Task: estimate the rev-vdW-DF2 result for CsCl-type VRu (under biaxial strain of +1.5% in the (110) plane).
Answer: calculated band gap 0.00 eV
As measured, unstrained VRu (CsCl type, Pm-3m) has a band gap of 0 eV (a metal, no gap).

Q: What does HSE06 give for ZnZr2Sn (space group I4/mmm, #139)?
A: The calculated band gap is 0.00 eV.

Task: estimate the evGW@r²SCAN result for Na2HgBr2I2 (space group P1, #1).
Answer: calculated band gap 5.45 eV

Task: estimate the WC result for ordered Sc0.5Al0.5N (space group R-3m, #166) (uniaxial strain ε = -1.6% along [11-20]).
Answer: calculated band gap 0.70 eV

Task: estimate the OFR2 result for Pb2TeSe6 (space group C2/m, #12).
Answer: calculated band gap 0.00 eV

Task: estimate the LDA result for Pt5Zn (space group Cmmm, #65).
Answer: calculated band gap 0.00 eV

Task: estimate the QSGW result for Cd2YPO6 (space group R-3).
Answer: calculated band gap 4.58 eV

Task: estimate the optPBE-vdW result for CsRbH4N2 (space group Pm, #6).
Answer: calculated band gap 1.93 eV

Task: estimate the HSE06 result for BeHgS2 (space group P-4m2) (-1.5% uniaxial strain along [001]).
Answer: calculated band gap 2.04 eV

Q: What does HSE06 give for BaCa2Pb3S6 (space group C2/m, #12)?
A: The calculated band gap is 2.35 eV.

Task: estimate the HSE06 result for ScBa2TaO6 (space group Amm2, #38).
Answer: calculated band gap 2.82 eV
Experimentally, ScBa2TaO6 (Fm-3m) has a band gap of 4.66 eV (powder, diffuse reflectance).

Q: What does HSE06 give for PdPtNi2 (space group P4/mmm, #123)?
A: The calculated band gap is 0.00 eV.

Q: What does B3PW91 give for ordered Ba0.5Sr0.5Te (space group P4/mmm, #123)?
A: The calculated band gap is 2.80 eV.

Task: estimate the GW (G₀W₀@PBEsol) result for Na3Ag2AuF6 (space group C2/m, #12).
Answer: calculated band gap 3.85 eV

Task: estimate the MS0 result for Sc2AlIn (space group Fm-3m).
Answer: calculated band gap 0.00 eV

Q: What does AM05 give for RbHSe (rubidium hydroselenide) (space group P-1, #2)?
A: The calculated band gap is 2.62 eV.